Simulation summary

We ran GGA-PBE on TiVO4 (space group I-4m2) (+2.4% biaxial strain in the (001) plane) and found that its magnetic moment is 0.16 μB/atom.
When CeNi4Pb (space group Cmmm) is calculated with MACE-MPA-0 (machine-learned potential), the volume is 16.2 Å³ per atom.
When L12 TiPt3 (space group Pm-3m, No. 221) (+2.4% biaxial strain parallel to (001), zero out-of-plane strain) is calculated with MEAM (force field), the min. optical phonon freq. at Γ (imag. as negative) is 108.1 1/cm.
When AsSI (space group Pnma) (-1% biaxial strain in the (001) plane) is calculated with rev-vdW-DF2, the computed electronic band gap is 1.20 eV.
When monoclinic SnGe7Se8 (space group Cm, No. 8) (+2% uniaxial strain parallel to [100]) is calculated with HSE06@PBE, the computed smallest valence-to-conduction band gap at the same k-point is 1.368 eV.
We ran LDA on a two-dimensional (2D) nanosheet of HfZrN2I2 and found that its average in-plane Young's modulus Y2D is 158.7 N/m.
We ran r²SCAN on Li2FeTe2 (space group P-4m2) (spins alternating (100) planes) and found that its maximum site-projected spin moment is 3.389 μ_B.
We ran optB88-vdW on hexagonal AlP (space group P63/mmc, No. 194) (remark: without LO-TO splitting) and found that its highest-frequency Γ mode without LO–TO splitting is 530 1/cm.
When MnPtAs (space group F-43m) (spins ferromagnetic) is calculated with GGA-PBEsol, the a-axis length is 5.924 Å, the density is 10.38 g cm⁻³ and the mean distance to the closest neighbouring atom is 2.565 Å.
When 2H-SiC (space group P63mc) (-1% biaxial strain in the (0001) plane) is calculated with GGA-PBE, the volume is 10.3 Å³ per atom. As measured, unstrained SiC (P63mc) has a volume of 10.34 Å³/atom (diffraction).
When orthorhombic PdAuSn8 (space group C222, No. 21) (+0.8% isotropic strain within the (010) plane) is calculated with rSCAN, the DOS within ~0.2 eV of EF is 0.362 states/eV per atom and the average in-plane stress (tensile positive) is 0.762 GPa.
When rhombohedral SnGeSe2 (space group R-3m, No. 166) (+1% isotropic strain within the (0001) plane) is calculated with GGA-PBE, the volume is 25.7 Å³ per atom.
When orthorhombic Li2FeO2 (space group Immm, No. 71) is calculated with GGA-PBEsol, the density is 3.616 g cm⁻³, the mean distance to the closest neighbouring atom is 1.917 Å, the a-axis length is 2.729 Å, the unit cell dimension b is 3.861 Å, the lattice parameter c is 8.866 Å and the mean distance d_avg of the 4 nearest atoms from the Fe site is 1.877 Å.
When PbCaVO4 (space group I4mm) is calculated with PET-OMat-S (machine-learned potential), the elastic stiffness coefficient c44 is 27.49 GPa, the Poisson's ratio νH in the Hill approximation is 0.350, the polycrystalline longitudinal sound velocity is 5.138 km s⁻¹, the speed of sound (shear waves, polycrystal) is 2.469 km s⁻¹ and the Debye temperature (elastic) is 347.2 K.
We ran GFN1-xTB (tight binding) on Ge9Si (space group R3m) (remark: without LO-TO splitting) and found that its highest-frequency Γ mode without LO–TO splitting is 312 1/cm.
We ran GGA-PBEsol on rhombohedral NiGeSTe (space group R3m, No. 160) (keeping the SnGeSTe lattice) and found that its mean distance to the closest neighbouring atom is 2.519 Å and its mean distance d_avg of the 3 nearest atoms from the Ni site is 2.485 Å.